{"compound": "Co2 O8 Te1 W1", "space_group": "P2", "method": "r2SCAN+rVV10", "maximum atom-resolved spin moment [Bohr magnetons]": 2.694}
{"compound": "hcp Li", "method": "BLYP", "ρλ perpendicular to the c-axis [10⁻¹⁶ Ω m²]": 9.197, "(ρλ)_c [10⁻¹⁶ Ω m²]": 9.727, "structural energy difference ΔE relative to the bcc phase [meV/atom]": -4.01}
{"compound": "SnSSe", "space_group": "P3m1", "system": "P3m1 order with 10% unlike pairs", "method": "r2SCAN+D3(BJ)", "atomic volume [Å³/atom]": 25}
{"compound": "As2 Ni1", "space_group": "C2/c", "method": "LDA", "heat of formation [eV per atom]": -0.2}
{"compound": "1T-TiSe₂", "system": "(0001) biaxial strain, ε = -1.6%", "method": "rev-vdW-DF2", "lattice strain perpendicular to the (0001) planes [%]": 1.125}
{"compound": "β-NaFeO2-type ZnGeN₂", "method": "PBE", "atomic volume [Å³/atom]": 12, "expt.": "volume = 11.40 Å³/atom (diffraction)"}
{"compound": "Ni1 Si4 Zr3", "space_group": "Pm", "method": "PBEsol", "atomic volume [Å³/atom]": 16}
{"compound": "Ba2 O6 Pb1 Ti1", "space_group": "Amm2", "system": "(001) biaxial strain, ε = +1.5%", "method": "PBE", "harmonic average of the effective mass of holes over crystal directions [m0]": 1.330, "E_strain [meV/atom]": 4.255, "average of the two in-plane principal stresses (tension taken as positive) [GPa]": 3.163}
{"compound": "LaSc2AlN4", "space_group": "I-4m2", "system": "on the lattice of InSc2AlN4", "method": "r2SCAN", "near-Fermi-level density of states (DOS, window half-width ≈ 0.2 eV) [states/eV per atom]": 0.077}
{"compound": "ordered Ga₀.₅Al₀.₅N", "space_group": "P3m1", "method": "LDA", "atomic volume [Å³/atom]": 11}
{"compound": "Cd1 P2 Sn1", "space_group": "I-42d", "system": "in the ZnSnP₂ lattice", "method": "HSEsol", "calculated minimum direct band gap [eV]": 1.752, "expt.": "unstrained Cd1 P2 Sn1 (I-42d): band gap = 1.17 eV"}
{"compound": "O1 Te2 Y2", "space_group": "P-6m2", "system": "[0001] axis strained uniaxially by -1%", "method": "AM05", "atomic volume [Å³/atom]": 27}
{"compound": "Ge5 Si1", "space_group": "Imm2", "system": "ε_biax = +1.5% in the (001) plane, all other strains zero", "method": "Tersoff (force field)", "remark": "without LO-TO splitting", "maximum zone-center phonon frequency (no LO-TO splitting) [1/cm]": 413}
{"compound": "HfTaMoC3", "space_group": "C2/c", "system": "-1% uniaxial strain along [010]", "method": "PBE", "unit cell dimension a [Å]": 5.522, "b lattice parameter [Å]": 9.427, "c-axis length [Å]": 5.510, "crystallographic density Dx [g/cm3]": 12.07, "average nearest-neighbour interatomic distance [Å]": 2.214, "shortest C nearest-neighbour distance [Å]": 2.196}
{"compound": "Bi1 Sb1 Se4 Sn1", "system": "isolated sheet", "method": "PBE", "remark": "doubtful", "IP [eV]": 5.5}
{"compound": "Co1 Fe1 Ni1 Pt1", "space_group": "Pm", "system": "[100] axis strained uniaxially by -2.25%", "method": "r2SCAN", "calculated band gap Eg [eV]": 0.0}
{"compound": "Pt1 Te1", "space_group": "R-3m", "method": "PBE+D3(BJ)", "unit cell dimension a [Å]": 3.962, "c-axis length [Å]": 19.57, "crystallographic density Dx [g/cm3]": 12.08, "average nearest-neighbour interatomic distance [Å]": 2.601, "shortest Te nearest-neighbour distance [Å]": 2.601, "longest Te bond length in the first coordination shell [Å]": 2.601, "expt.": "a = 3.953, c = 19.794 Å (single crystal, 200 K, single-crystal X-ray diffraction)"}
{"compound": "MoSSe", "space_group": "P3m1", "method": "MACE-MPA-0+D3(BJ) (machine-learned potential)", "energy relative to the P-6m2 ordering [meV/atom]": -0.341}
{"compound": "C1 Hf1 N1 V1", "space_group": "R3m", "method": "r2SCAN", "atomic volume [Å³/atom]": 10}
{"compound": "trigonal Te", "space_group": "P3₁21", "system": "[1-100] axis strained uniaxially by +2%", "method": "PBE+D3", "remark": "without LO-TO splitting", "maximum zone-center phonon frequency (no LO-TO splitting) [1/cm]": 138, "expt.": "unstrained Te (P3221): highest zone-centre phonon = 141 cm⁻¹ (Raman at room temperature)"}
{"compound": "hexagonal GdCu₅", "system": "(0001) biaxial strain, ε = +2%", "method": "PBEsol", "unit cell dimension a [Å]": 5.087, "c-axis length [Å]": 3.952, "crystallographic density Dx [g/cm3]": 8.905, "average nearest-neighbour interatomic distance [Å]": 2.541, "shortest Gd nearest-neighbour distance [Å]": 2.937, "longest Gd bond length in the first coordination shell [Å]": 3.221, "expt.": "unstrained GdCu5 (P6/mmm): a = 5.017, c = 4.129 Å (X-ray diffraction)"}
{"compound": "In1 La3", "space_group": "P6₃/mmc", "system": "(10-10) biaxial strain, ε = -3.6%", "method": "vdW-DF", "atomic volume [Å³/atom]": 34, "expt.": "unstrained In1 La3 (Pm-3m): volume = 32.88 Å³/atom (diffraction)"}
{"compound": "Ge1 Sb2 Te4", "system": "isolated sheet, +0.75% in-plane biaxial strain", "method": "HSE06@PBE", "remark": "doubtful", "EA [eV]": 4.0}
{"compound": "Hg1 Mn1 S1 Se1", "space_group": "R3m", "method": "HSEsol", "magnetization M [μ_B/atom]": 0.0}
{"compound": "La2YAl3O9", "space_group": "Cmmm", "system": "+3% biaxial strain in the (001) plane", "method": "PBE", "unit cell dimension a [Å]": 5.508, "b lattice parameter [Å]": 16.51, "c-axis length [Å]": 3.701, "crystallographic density Dx [g/cm3]": 5.839, "average nearest-neighbour interatomic distance [Å]": 2.055, "shortest Al nearest-neighbour distance [Å]": 1.851}
{"compound": "Al1 As1 In2 P2", "space_group": "Imm2", "system": "[010] axis strained uniaxially by -3%", "method": "PBEsol", "remark": "without LO-TO splitting", "maximum zone-center phonon frequency (no LO-TO splitting) [1/cm]": 430}
{"compound": "ordered In₀.₇₅Ga₀.₂₅P₀.₅As₀.₅", "space_group": "Cm", "system": "[010] axis strained uniaxially by -0.5%", "method": "r2SCAN", "E_strain [meV/atom]": 0.197, "applied uniaxial stress (σ > 0 for tension) [GPa]": -0.471}
{"compound": "scheelite-type AgTcO₄", "system": "[001] axis strained uniaxially by +1%", "method": "optB88-vdW", "average electron effective mass [m0]": 1.06}
{"compound": "ordered Sn₀.₅Ge₀.₅Te", "space_group": "Pmn2₁", "system": "(010) biaxial strain, ε = +1.6%", "method": "optB88-vdW", "E_strain [meV/atom]": 3.211, "average of the two in-plane principal stresses (tension taken as positive) [GPa]": 0.973}
{"compound": "Ge1 O7 Zn6", "space_group": "C2/m", "method": "MACE-MPA-0 (machine-learned potential)", "min. optical phonon freq. at Γ (imag. as negative) [1/cm]": -162.7}
{"compound": "NaAgCuF4", "space_group": "Pc", "system": "+6.75% shear strain between [010] and [001]", "method": "MS2", "maximum atom-resolved spin moment [Bohr magnetons]": 0.769}
{"compound": "low quartz (SiO₂)", "system": "(0001) biaxial strain, ε = -1%", "method": "r2SCAN+D4", "calculated band gap Eg [eV]": 6.5, "expt.": "unstrained SiO2 (quartz, P3121): band gap = 9.0 eV (approximate)"}